Simulation summary

| Compound | Space group | Case | observed | Theory | Remark | Formation enthalpy [eV per atom] |
|---|---|---|---|---|---|---|
| Bi3 S2 Sb1 Se1 Te3 | Cm | - | - | PET-OMAD-S (machine-learned potential) | doubtful: it includes the strain energy of another functional's geometry | -0.26 |
| bismuth oxyselenide | I4/mmm | - | formation enthalpy = -438 kJ/mol (give or take 0.035, at 298 K, from decomposition pressures) | DFT (PBEsol) | - | -1.01 |
| indium(III) phosphide | - | - | formation enthalpy = -88.7 kJ/mol, or -0.46 eV/atom (298 K) | DFT (PBEsol) | - | -0.22 |
| Br1 P1 Zn2 | R3m | freestanding sheet, 1 ML | - | PBE+D3(BJ) | - | -0.35 |